DFT results

DD-RSH-CAM gives BiSb7Te12 in C2/m a calculated band gap by DD-RSH-CAM of 0.39 eV.

DD-RSH-CAM gives SrSi6N8 in Imm2, #44 a calculated band gap by DD-RSH-CAM of 5.39 eV. In the lab, it shows a band gap of 3.6 eV (powder, diffuse reflectance edge).